Simulation summary

Within r²SCAN, CaF2 (Fm-3m) (+1% uniaxial strain along [110]) is found to have a calculated direct band gap of 8.249 eV. In experiments on unstrained CaF2 (fluorite, Fm-3m), the smallest direct gap is 11.7 eV (single crystal, Γ15-Γ1 interband transition, above exciton peak, reflection spectra).

MgCd2BiClI2 (Pm) was studied in HSE06, where its calculated direct band gap equals 0.662 eV and its harmonic average of the effective mass of holes over crystal directions equals 0.211 m_e.

SrMg5As4 (P-3m1, trigonal) (at the lattice parameters of SrMg5P4) was studied in r²SCAN0, where its calculated direct band gap equals 3.369 eV.

CdSe (Fm-3m, cubic) (at 0.5 GPa) was studied in HSE06 (remark: doubtful), where its calculated direct band gap equals 1.853 eV. In experiments on CdSe (α, P63mc) at ambient pressure, the band gap is 1.74 eV (298 K).

Within PBEsol, In4AlP4Sb (Imm2, orthorhombic) (uniaxial [010] strain of -0.75%) is found to have a calculated direct band gap of 0.239 eV.

Within GW (G₀W₀@r²SCAN), Mg2HgZn3Te6 (P3m1, trigonal) is found to have a calculated direct band gap of 1.536 eV.

zinc-blende CdS (-1% biaxial strain parallel to (110)) was studied in WC, where its calculated direct band gap equals 0.962 eV. Experiment gives unstrained CdS (sphalerite, F-43m) a band gap of 2.42 eV (298 K).

Within r²SCAN+SOC, BSi2As (I-42d) (+1% biaxial strain in the (100) plane) is found to have a calculated direct band gap of 0.232 eV.

Pb2SnCdSe4 (Pm, monoclinic) was studied in WC, where its calculated direct band gap equals 1.328 eV.

Cu3VS3Se (R3m, rhombohedral) (+1.5% strain along the [11-20] axis, no transverse cell relaxation) was studied in WC, where its calculated direct band gap equals 1.317 eV.

CsKCd2SPo2 (Cm, monoclinic) (+1.2% biaxial strain parallel to (001)) was studied in HSE06, where its calculated direct band gap equals 1.668 eV, its strain energy per atom equals 1.038 meV atom⁻¹ and its ⟨σ∥⟩ (tension positive) equals 0.359 GPa.

Within DD-r²SCANH, NaLuTe2 (R-3m, rhombohedral) is found to have a calculated direct band gap of 3.494 eV.

Within PBEsol, LiCa2PO (P4/mmm, tetragonal) is found to have a calculated direct band gap of 0.370 eV.

Within LDA, CdZn3Se4 (P-4m2, tetragonal) (+1.5% biaxial strain parallel to (110)) is found to have a calculated direct band gap of 0.776 eV. Measurements on CdZn3Se4 (alloy, F-43m) find a band gap of 2.46 eV (film, 15 K, photoluminescence).

Cu2InGaSe4 (I-4) (+2% uniaxial strain along [110]) was studied in r²SCAN, where its calculated direct band gap equals 0.275 eV.

PNO2F6 (C2/m) was studied in HISS, where its calculated direct band gap equals 6.929 eV.

In2GaAlSe4 (C2, monoclinic) (+1.5% biaxial strain parallel to (001)) was studied in PBEsol, where its calculated direct band gap equals 1.485 eV.

Within HSE03, 2H-MoTe2 (P63/mmc) is found to have a calculated direct band gap of 1.267 eV. Measurements on it find a smallest direct gap of 1.06 eV (spectroscopic ellipsometry).

Within HSE06, chalcopyrite ZnSnP2 is found to have a calculated direct band gap of 1.678 eV. Experimentally, it has a band gap of 1.62 eV.

BiS2 (P-1) (on the lattice of BiSe2) was studied in PBEsol+D3(BJ), where its calculated direct band gap equals 0.731 eV.

CsLiSO4 (F-43m, cubic) (at the lattice parameters of CsLiSeO4) was studied in WC, where its calculated direct band gap equals 5.056 eV.

CaLaZnNbO6 (P1, triclinic) was studied in HSE06, where its calculated direct band gap equals 5.086 eV, its G_VRH equals 58.21 GPa, its E_Hill equals 154.8 GPa, its Poisson's ratio (Voigt–Reuss–Hill average) equals 0.330, its longitudinal wave speed cL in a polycrystal equals 6.291 km/s and its polycrystalline transverse sound velocity equals 3.172 km/s.

Cd2HgZnTe4 (Amm2, orthorhombic) was studied in PBEsol0, where its calculated direct band gap equals 1.670 eV.

MgCd4Se2Te3 (R3m) (at 6 GPa) was studied in HSE06, where its calculated direct band gap equals 1.389 eV.

B4PAsSb2 (Pmm2, orthorhombic) (at 2 GPa) was studied in B3PW91, where its calculated direct band gap equals 1.407 eV.

Within r²SCAN, Mg3ZnS4 (P-43m, cubic) is found to have a calculated direct band gap of 3.578 eV.

Ga2Al4PNAs4 (Cm) (+3% shear strain between [001] and [010]) was studied in PBEsol+D3(BJ), where its calculated direct band gap equals 0.270 eV.

Within DD-RSH-CAM, BaO (P63mc, hexagonal) is found to have a calculated direct band gap of 5.220 eV. In the lab, BaO (NaCl type, Fm-3m) shows a smallest direct gap of 3.98 eV (single crystal, 2 K, direct gap at X point).

YZnPO (R-3m) was studied in HSE06, where its calculated direct band gap equals 2.125 eV.

Within HSE06, CuGaSTe (I212121, orthorhombic) is found to have a calculated direct band gap of 1.336 eV.

TaRhSn (F-43m, cubic) was studied in N12-SX, where its calculated direct band gap equals 2.310 eV.

Ag2GaBO4 (I-4, tetragonal) was studied in N12-SX, where its calculated direct band gap equals 2.349 eV.